Task: estimate the r²SCAN result for PdPtTe2 [R3m].
Answer: average DOS within approximately ±0.4 eV of the Fermi level 0.466 states/eV per atom

Task: estimate the GGA-PBEsol result for a (010)-oriented surface of MgSb2 [P2_1/m] (6.1 Å film).
Answer: average nearest-neighbour interatomic distance 2.874 Å, slab thickness d between the centres of the outermost atoms 4.432 Å and minimum distance between any two atoms 2.828 Å

Task: estimate the r²SCAN result for ordered Ta3Sn0.5Si0.5 [Pm-3].
Answer: cell volume per atom 18 Å3/atom

Task: estimate the SevenNet-l3i5 (machine-learned potential) result for Gd2LuScO6 [P2_1/c].
Answer: S-wave velocity of the polycrystalline material 2.969 km/s and θD from elastic constants 416.4 K

Task: estimate the GGA-PBE result for SnC3Si12 [P3m1].
Answer: cell volume per atom 17 Å3/atom

Q: What does r²SCAN give for the S_O defect (site 4 of 4) in MgZn2O3 [Pmm2] (1 in 24)?
A: The computed widest band gap in the vicinity of the Fermi level is 1.903 eV and the computed ε(lowest unoccupied) − ε(highest occupied) is 1.903 eV.
When MgZn2O3 (alloy, P63mc) is measured, the band gap is 3.99 eV (film, optical transmission).

Task: estimate the PET-OMAD-S (machine-learned potential) result for the Au_Pd defect in PtPdSe4 [P2_1/c] (1 in 4) (remark: doubtful: it includes the strain energy of another functional's geometry).
Answer: substitutional energy 0.9 eV

Task: estimate the PBE+D3(BJ) result for a (110)-oriented surface of NaNO2 [Imm2] (14.8 Å film).
Answer: computed electronic band gap 2.4 eV
Experimentally, bulk NaNO2 (Imm2) has an optical gap of 3.22 eV (77 K, optical absorption onset).

Q: What does DFT-LDA give for the (0001) surface of β-Si3N4 [P63/m] (7.3 Å film)?
A: The EA is 4.2 eV.
As measured, Si3N4 (amorphous) has an electron affinity of 2.1 eV.

Task: estimate the GGA-PBEsol result for Al3In [Pm-3m].
Answer: ρ_calc 4.388 g/cc, average nearest-neighbour interatomic distance 2.970 Å, unit-cell edge length a 4.200 Å, average bond length from Al to its 12 closest atoms 2.970 Å and average bond length from In to its 12 closest atoms 2.970 Å

Task: estimate the GGA-PBE result for the (010) surface of ZrTiC2 [Pmmn] (6.8 Å film).
Answer: average DOS within approximately ±0.2 eV of the Fermi level 0.187 states/eV per atom

Task: estimate the DFT-LDA result for a (010)-oriented surface of Y2O3 [Pbcn] (8.7 Å film).
Answer: VBM depth below vacuum 5.5 eV

Q: What does GGA-PBE give for ordered Ga0.5Al0.5As0.5P0.5 [I2_12_12_1]?
A: The alloy formation enthalpy from the P-4m2 parent compounds GaAlP2 and GaAlAs2 is 4.064 meV per atom.

Task: estimate the PET-OMat-S (machine-learned potential) result for Ba2AlNbO6 [Pmm2].
Answer: cell volume per atom 13 Å3/atom

Task: estimate the HSE result for Mg2CdHg2S2Te3 [Cm].
Answer: computed electronic band gap 1.3 eV

Q: What does GGA-PBEsol give for Rh3AgCu4 [P3m1]?
A: The formation enthalpy is 0.1 eV/atom.

Q: What does GGA-PBE give for gamma-LiAlO2?
A: The unit-cell edge length a is 5.228 Å and the unit-cell parameter c is 6.303 Å.
In experiments on it, a = 5.181, c = 6.309 Å (γ-NaAlO2 type).

Task: estimate the GGA-PBE result for a 2D sheet of ordered Sn0.5Ge0.5Se [Pmc2_1] (2 layers) (remark: doubtful).
Answer: VBM depth below vacuum 4.8 eV

Q: What does GGA-PBE give for the S_W^{0} defect in WS3 [P4/ncc] (32-atom cell)?
A: The mean radial displacement of the defect's first coordination shell (positive outward) is 0.177 Å and the greatest distance moved by any host atom is 0.418 Å.

Q: What does GGA-PBEsol give for O substituting for P (next to 2 Al and 2 Ga) in Ga3Al5P8 [P3m1] (1 in 16)?
A: The unit-cell edge length a is 7.684 Å, the unit-cell parameter c is 6.266 Å, the mean dopant-site bond length (CN = 4) is 2.260 Å and the relative change in mean atomic volume is -1.663 %.

Q: What does SCAN give for a (11-20)-oriented surface of ordered AlAs0.5Sb0.5 [R3m] (8.5 Å film) (remark: doubtful: it includes the strain energy of another functional's geometry)?
A: The surface energy γ is 0.7 J m⁻².

Task: estimate the PBE0@PBE result for a (100)-oriented surface of orthorhombic ZnCl2 (9.6 Å film).
Answer: computed electronic band gap 5.5 eV

Task: estimate the GGA-PBEsol result for BaSiN2 [Cmce].
Answer: unit-cell edge length a 5.607 Å, length of lattice vector b 11.35 Å, unit-cell parameter c 7.565 Å, ρ_calc 5.338 g/cc, average nearest-neighbour interatomic distance 1.998 Å and minimum distance between any two atoms 1.722 Å
When it is measured, a = 5.605, b = 11.361, c = 7.585 Å (150 K, X-ray diffraction, on the paper's own axes).

Q: What does PBE0@PBE give for ordered Sn0.5Ge0.5O2 [P2_1/c]?
A: The computed Eg^dir is 3.162 eV.

Task: estimate the PET-OMat-S (machine-learned potential) result for a (110)-oriented surface of ordered Sc0.8In0.2N [I4/mmm] (4.5 Å film).
Answer: surface energy γ 1.0 J m⁻²

Task: estimate the r²SCAN result for the N_i^{0} defect in Ta2NbN3 [P-62c] (36-atom cell).
Answer: average DOS within approximately ±0.4 eV of the Fermi level 0.086 states/eV per atom

Q: What does GGA-PBE give for NbC [Immm]?
A: The ρ_calc is 7.736 g/cc, the average nearest-neighbour interatomic distance is 2.241 Å and the average bond length from Nb to its 6 closest atoms is 2.241 Å.
Experimentally, NbC (cubic, Fm-3m) has a density of 7.82 g/cm³ (298 K).

Task: estimate the GGA-PBE result for a (110)-oriented surface of TiCrH [Amm2] (5.0 Å film) (remark: doubtful).
Answer: average DOS within approximately ±0.2 eV of the Fermi level 0.884 states/eV per atom

Task: estimate the rSCAN result for a (100)-oriented surface of anatase-type ZrO2 [I4_1/amd] (10.1 Å film).
Answer: EA 2.7 eV
Experiment gives ZrO2 (phase not stated) an electron affinity of 2.07 eV.

Q: What does RPBE give for SrCdSbF [P4/nmm]?
A: The min. optical phonon freq. at Γ (imag. as negative) is 53.76 cm⁻¹.

Task: estimate the GGA-PBEsol result for the (001) surface of MoAlB MAB phase [Cmcm] (7.7 Å film).
Answer: vacuum work function 4.5 eV

Task: estimate the r²SCAN result for LuIn3Al4O12 [R3].
Answer: formation enthalpy -2.8 eV/atom